First-principles data

We ran revTPSS on rhombohedral B4C and found that its shear modulus (isotropic average) is 173 GPa, its Young's modulus (isotropic average) is 414 GPa, its isotropic Poisson ratio ν is 0.201, its elastic constant C11 is 501 GPa, its elastic constant C12 is 122 GPa and its elastic constant C13 is 75.8 GPa. Measurements on it find a shear modulus of 187 GPa (ceramic), a Young's modulus of 441 GPa (298 K) and a Poisson's ratio of 0.18.
We ran r2SCAN+D4 on rocksalt BaS in Fm-3m and found that its shear modulus (isotropic average) is 26.4 GPa, its Young's modulus (isotropic average) is 66.3 GPa, its isotropic Poisson ratio ν is 0.258, its elastic constant C11 is 102 GPa, its elastic constant C12 is 17.4 GPa and its elastic constant C13 is 17.4 GPa.
When hexagonal Ti5Si3 is calculated with vdW-DF3-opt2, the shear modulus (isotropic average) is 95.0 GPa, the Young's modulus (isotropic average) is 234 GPa, the isotropic Poisson ratio ν is 0.231, the elastic constant C11 is 287 GPa, the elastic constant C12 is 116 GPa and the elastic constant C13 is 56.9 GPa. Experimentally, it has a shear modulus of 96 GPa (single crystal, Hill average of elastic constants measured by resonance), a Young's modulus of 235 GPa (polycrystal, nanoindentation at 50 mN), a Poisson's ratio of 0.22 (hexagonal D88 (Mn5Si3 type), single crystal, derived from measured single-crystal elastic constants), a C11 of 285 GPa (hexagonal Ti5Si3, 298 K), a C12 of 106 GPa (single crystal, rectangular parallelepiped resonance) and a C13 of 53.4 GPa (single crystal, rectangular parallelepiped resonance).
When CeS in Fm-3m is calculated with revPBE, the shear modulus (isotropic average) is 49.7 GPa, the Young's modulus (isotropic average) is 121 GPa, the isotropic Poisson ratio ν is 0.214, the elastic constant C11 is 202 GPa, the elastic constant C12 is 4.1 GPa and the elastic constant C13 is 4.1 GPa.
We ran r2SCAN+rVV10 on fcc Rh and found that its shear modulus (isotropic average) is 169 GPa, its Young's modulus (isotropic average) is 426 GPa, its isotropic Poisson ratio ν is 0.259, its elastic constant C11 is 464 GPa, its elastic constant C12 is 211 GPa and its elastic constant C13 is 211 GPa. As measured, Rh (Fm-3m) has a shear modulus of 147 GPa (fcc), a Young's modulus of 378 GPa, a Poisson's ratio of 0.26 (fcc), a C11 of 413 GPa (fcc, 300 K) and a C12 of 193.5 GPa (single crystal, 300 K).
When hcp Ho is calculated with vdW-DF-cx, the shear modulus (isotropic average) is 27.7 GPa, the Young's modulus (isotropic average) is 68.6 GPa, the isotropic Poisson ratio ν is 0.240, the elastic constant C11 is 76.3 GPa, the elastic constant C12 is 21.4 GPa and the elastic constant C13 is 27.6 GPa. Measurements on Ho (P63/mmc) find a shear modulus of 26.7 GPa (hcp), a Young's modulus of 67.1 GPa (hcp), a Poisson's ratio of 0.26 (polycrystal, 298 K), a C11 of 77.2 GPa (hcp, 300 K), a C12 of 24.8 GPa (hcp, single crystal, 300 K) and a C13 of 20.6 GPa (hcp, single crystal, 300 K).
When tetragonal Mo2N is calculated with PBE0, the shear modulus (isotropic average) is 114 GPa, the Young's modulus (isotropic average) is 308 GPa, the isotropic Poisson ratio ν is 0.350, the elastic constant C11 is 616 GPa, the elastic constant C12 is 170 GPa and the elastic constant C13 is 276 GPa. Experiment gives Mo2N (fcc, Fm-3m) a Young's modulus of 401 GPa (film, nanoindentation).
When zincblende CdSe in F-43m is calculated with revPBE+D3, the shear modulus (isotropic average) is 12.2 GPa, the Young's modulus (isotropic average) is 34.0 GPa, the isotropic Poisson ratio ν is 0.388, the elastic constant C11 is 59.3 GPa, the elastic constant C12 is 46.5 GPa and the elastic constant C13 is 46.5 GPa. Experiment gives CdSe (F-43m) a Young's modulus of 53 GPa (film, on GaSb (211)B substrate, nanoindentation). Experiment gives CdSe (P63mc) a shear modulus of 15.3 GPa and a Poisson's ratio of 0.37.
We ran LDA on delta-NbN and found that its shear modulus (isotropic average) is 148 GPa, its Young's modulus (isotropic average) is 390 GPa, its isotropic Poisson ratio ν is 0.316, its elastic constant C11 is 783 GPa, its elastic constant C12 is 138 GPa and its elastic constant C13 is 138 GPa. In experiments on it, the shear modulus is 165 GPa (Voigt average of elastic constants measured by neutron scattering), the Young's modulus is 360 GPa (cubic, 298 K), the Poisson's ratio is 0.26 (sound velocity), the C11 is 608 GPa (295 K, neutron scattering) and the C12 is 134 GPa (295 K, neutron scattering).
We ran r2SCAN on zincblende ZnSe and found that its shear modulus (isotropic average) is 30.5 GPa, its Young's modulus (isotropic average) is 79.2 GPa, its isotropic Poisson ratio ν is 0.299, its elastic constant C11 is 90.6 GPa, its elastic constant C12 is 53.2 GPa and its elastic constant C13 is 53.2 GPa. Experiment gives it a shear modulus of 29.1 GPa, a Young's modulus of 71 GPa (298 K, Irtran 4), a Poisson's ratio of 0.28 (zinc blende), a C11 of 80.96 GPa (cubic, single crystal, 298 K) and a C12 of 48.8 GPa (298 K).
We ran PBE+D3 on terbium iron garnet (Fe5Tb3O12) and found that its shear modulus (isotropic average) is 68.0 GPa, its Young's modulus (isotropic average) is 178 GPa, its isotropic Poisson ratio ν is 0.308, its elastic constant C11 is 246 GPa, its elastic constant C12 is 108 GPa and its elastic constant C13 is 108 GPa.
We ran HSE06+D3 on Mg10Si3O18H4 in Pnn2 and found that its shear modulus (isotropic average) is 105 GPa, its Young's modulus (isotropic average) is 259 GPa, its isotropic Poisson ratio ν is 0.232, its elastic constant C11 is 299 GPa, its elastic constant C12 is 76.1 GPa and its elastic constant C13 is 100 GPa. As measured, Mg10Si3O18H4 (superhydrous B, Pnnm) has a shear modulus of 96.99 GPa (Hill average of single-crystal elastic constants) and a Poisson's ratio of 0.24 (Hill average of single-crystal elastic constants).
We ran RPBE on C14 Cr2Ti in P63/mmc and found that its shear modulus (isotropic average) is 70.9 GPa, its Young's modulus (isotropic average) is 189 GPa, its isotropic Poisson ratio ν is 0.331, its elastic constant C11 is 299 GPa, its elastic constant C12 is 129 GPa and its elastic constant C13 is 135 GPa.
When diaspore (AlO2H) in Pnma is calculated with revPBE+D3, the shear modulus (isotropic average) is 119 GPa, the Young's modulus (isotropic average) is 283 GPa, the isotropic Poisson ratio ν is 0.192, the elastic constant C11 is 333 GPa, the elastic constant C12 is 86.2 GPa and the elastic constant C13 is 76.6 GPa. As measured, AlO2H (Pnma) has a shear modulus of 117.2 GPa (by Brillouin spectroscopy, on a single crystal).
When NaCl-type YbSe is calculated with BLYP, the shear modulus (isotropic average) is 34.2 GPa, the Young's modulus (isotropic average) is 81.2 GPa, the isotropic Poisson ratio ν is 0.186, the elastic constant C11 is 105 GPa, the elastic constant C12 is 12.4 GPa and the elastic constant C13 is 12.4 GPa.
We ran LDA on zircon-type VDyO4 and found that its shear modulus (isotropic average) is 54.8 GPa, its Young's modulus (isotropic average) is 147 GPa, its isotropic Poisson ratio ν is 0.344, its elastic constant C11 is 287 GPa, its elastic constant C12 is 59.1 GPa and its elastic constant C13 is 96.7 GPa. Experimentally, it has a C11 of 242 GPa and a C12 of 50 GPa (tetragonal I4_1/amd, 298 K, Brillouin scattering).